Calculated properties

compound  symmetry  case  experimental value  theory  remark  result
magnesium-doped CuInSe2 with a dopant concentration of 10^18.8 cm⁻³, grown at 650 °C with anion and copper shares of 1 and 0.75 respectively  -  -  -  VASP (PBEsol with hybrid band edges)  -  log10 of the hole concentration in cm⁻³ 17.16; log10 of the compensating charge concentration in cm⁻³ 20.55; chemical-potential supersaturation -0.468 eV
InAs with 47% GaAs, doped with 10^18.55 cm⁻³ Be, grown at 750 °C with anion share 0.7  -  -  -  HSE (33% exact exchange) with PBEsol spin-orbit shift  -  acceptor ionisation energy 0.0178 eV
Cs2Ag3TeBr3  Pmm2, no. 25  -  -  r²SCAN+rVV10  -  theoretical smallest direct band-gap energy E_g,dir 1.07 eV
HfW2O8  P-3m1  -  -  rev-vdW-DF2  -  net magnetization 0.00 μB per atom
LiZnGa9TeO18  P3, no. 143  -  -  DFT (r2SCAN)  -  shallow-donor binding energy in the hydrogenic effective-mass approximation 27.38 meV; hydrogenic donor radius 18.5 angstrom; static permittivity ε_s in the screened Coulomb potential of a point charge 14.1
chalcopyrite LiInTe2  -  -  band gap 1.46 eV (chalcopyrite)  hybrid DFT (HSE06)  -  theoretical VBM–CBM gap 2.31 eV
anti-CdCl2-type Cs2O  -  gap: HSE06, wavelength: 589, thickness: 500  -  PBE with spin-orbit coupling, by independent particles and with the shift to HSE06's gap, where absorption reaches 1 per μm  by direct transitions alone, 0.68 eV above the indirect gap  absorption onset (α = 1 μm⁻¹) with SOC 2.94 eV
Ce2ReN3  Immm  -  -  r²SCAN+rVV10  -  net magnetization 0.00 μB per atom
ScInF6  R-3, no. 148  -  -  DFT (r2SCAN)  -  V/N 15.3 Å3/atom
BaNi2P2 (101)  I4/mmm, no. 139  non-spin-polarized  -  DFT-PBE  -  work function φ 4.14 eV
700 °C-grown SnS + 30% SnSe alloy (anion share 1, Na dopant at 10^19.6 atoms/cm³)  -  -  -  VASP (PBEsol)  -  log10 of the hole concentration in cm⁻³ 20.28; common logarithm of the solubility per cubic centimeter 20.78; chemical-potential supersaturation -0.409 eV
RaPdP  P21/c  -  -  DFT (r2SCAN)  -  mass per unit volume 7.58 g cm⁻³; energy relative to competing phases -104 meV per atom; cohesive energy (E_coh) 3.98 eV/atom
SrGe2  P-3m1  (10-11) surface  -  DFT-PBE  -  work function φ 3.41 eV
B2 MnZn  Pm-3m, no. 221  -  -  DFT (r2SCAN)  -  net magnetization 0.00 μB per atom
defect chalcopyrite CdGa2S4  I-4  -  band gap 3.44 eV  DFT (r2SCAN)  -  theoretical VBM–CBM gap 2.73 eV
Rh4Hg2B3  Amm2, no. 38  non-spin-polarized  -  r²SCAN+rVV10  -  V/N 13.1 Å3/atom
MgPt2Si  P63/mmc  (10-12) surface  -  DFT (r2SCAN)  -  surface energy 1.36 J m⁻²
Eu2H2S  P-3m1, no. 164  -  -  DFT (r2SCAN)  -  theoretical VBM–CBM gap 0.00 eV
Cu Σ5(310) with Ti  -  -  -  DFT-PBE  -  work of separation 2.96 J m⁻²; solute segregation energy ΔE_seg -1.00 eV per solute; segregation energy of the most weakly bound solute -1.00 eV
carbon-doped hBN (C replacing B at (0,0), (1,-1), (1,1) and N at (0,-1), (0,0), (1,1)) subjected to (+1, 0)% strain  -  -  -  Ours   (PBE)  -  zero-phonon transition energy 1.846 eV; HR parameter S 1.56; Stark difference dipole 12.4 D; triplet energy relative to the ground state 1.55 eV
Zr2RuPtAs2  P21/m  (001) surface  -  PET-MAD  -  E_ads(N2, molecular) (MLIP energies and geometries) -0.75 eV
MgAu2S2  P41212  -  -  DFT (r2SCAN)  -  net magnetization 0.00 μB per atom
GeSiS3  P21/c, no. 14  substitutional P impurity at the S site  -  the study of a defect (r²SCAN+rVV10, against HSE06's band edges, with one trapped carrier's self-interaction removed)  -  ΔE_f of the defect at midgap under optimal growth conditions for its formation 0.89 eV
antiperovskite La3InO  Pm-3m  -  -  optB86b-vdW  -  mass per unit volume 7.10 g cm⁻³; energy relative to competing phases -64 meV per atom; density of states at the Fermi level 0.57 per eV per atom